Benchmark for EuRu4Sb12 (Im-3)

Band gap: calculated: r2SCAN+rVV10 0.00 eV; r²SCAN 0.00 eV; GGA-PBEsol 0.00 eV | lab: 0 eV (filled skutterudite, a metal, no gap)
Net moment: calculated: DFT-LDA 0.379 μB/atom; GGA-PBEsol 0.379 μB/atom; r2SCAN0 0.412 μB/atom; HSEsol 0.411 μB/atom; PBE0 0.412 μB/atom; HSE 0.411 μB/atom; r2SCAN+D4 0.378 μB/atom; GGA-PBE 0.378 μB/atom; BLYP 0.377 μB/atom; r²SCAN 0.376 μB/atom; r2SCANh 0.412 μB/atom; revPBE 0.379 μB/atom; B3LYP 0.412 μB/atom; r2SCAN+rVV10 0.368 μB/atom | lab: 0.429 μB (saturation moment per atom, filled skutterudite, single crystal, printed per Eu); 0.4294 μB (saturation moment per atom, 1.8 K, magnetisation); 0.365 μB (saturation moment per atom, filled skutterudite, polycrystal, 2.1 K, saturated above 1 T); 0.3647 μB (saturation moment per atom, polycrystal, 2.1 K, magnetisation)
Debye temperature: calculated: r2SCAN+D3 289 K; revPBE 264 K; PBE0 313 K; GGA-PBEsol 276 K; r2SCAN+D4 288 K; r²SCAN 286 K; r2SCAN+rVV10 288 K; BLYP 251 K; HSE 287 K; GGA-PBE 267 K; DFT-LDA 281 K; r2SCAN0 325 K; PBE+D3 275 K; revPBE+D3 281 K | lab: 262 K (filled skutterudite, single crystal, calorimetric, with separate Einstein mode)